Computed values

Calculations on GeSi₅C₆ (R3, no. 146) with DFT-PBEsol yield a formation energy of -0.16 eV/atom.

Calculations on Nb2PtPd3 (Pmm2) with optB88-vdW yield a formation energy of -0.53 eV/atom.

Calculations on MoVC (P2₁/m, no. 11) with DFT-PBEsol yield a formation energy of -0.37 eV/atom.

With SevenNet-0 (machine-learned potential), we obtain for TlRbSe (F-43m, no. 216) a formation energy of -0.77 eV/atom.

Calculations on NaReCl6 (R-3) with PET-OMat-S (machine-learned potential) yield a formation energy of -1.10 eV/atom.

In experiments on RhGe (Pnma), the formation enthalpy is -110 kJ/mol, or -0.59 eV per atom (by direct synthesis calorimetry). Calculations on B20 RhGe (P2₁3, no. 198) with rMS-RPBEl yield a formation energy of -0.58 eV/atom.

Calculations on NbVN₂ (P-6, no. 174) with DFT-PBEsol yield a formation energy of -1.29 eV/atom.

With DFT-PBEsol, we obtain for WNb₂Rh₃ (P4/mmm, no. 123) a formation energy of -0.35 eV/atom.

In experiments on Ta2Al (P42/mnm), the formation enthalpy is -34.2 kJ/mol (298 K, Knudsen effusion mass spectrometry). Calculations on Ta₂Al (P-62m, no. 189) with DFT-r2SCAN yield a formation energy of -0.07 eV/atom.

Calculations on Pb₂Zn₂Se₃Te (R3m, no. 160) with DFT-HSE06 yield a formation energy of -0.53 eV/atom.

Calculations on K₃InCl₆ (R-3, no. 148) with PET-OMAD-S (machine-learned potential) yield a formation energy of -1.69 eV/atom.

Calculations on CsRbLi2Zn2O4 (C222) with DFT-r2SCAN yield a formation energy of -1.68 eV/atom.

Calculations on Au₂HgGeS₂Te₂ (Fmm2, no. 42) with WC (remark: doubtful: it includes the strain energy of another functional's geometry) yield a formation energy of -0.04 eV/atom.

With BEEF-vdW, we obtain for LuYRu₂Si₂ (P4mm, no. 99) a formation energy of -0.79 eV/atom.

Experiment gives AlN (hexagonal, P63mc) a formation enthalpy of -318.6 kJ/mol. With N12, we obtain for AlN (P6₃/mmc, no. 194) a formation energy of -1.00 eV/atom.

Calculations on Na₂Be₂AsP (C2/m, no. 12) with PET-MAD-S 1.6+D3(BJ) (machine-learned potential) yield a formation energy of -0.56 eV/atom.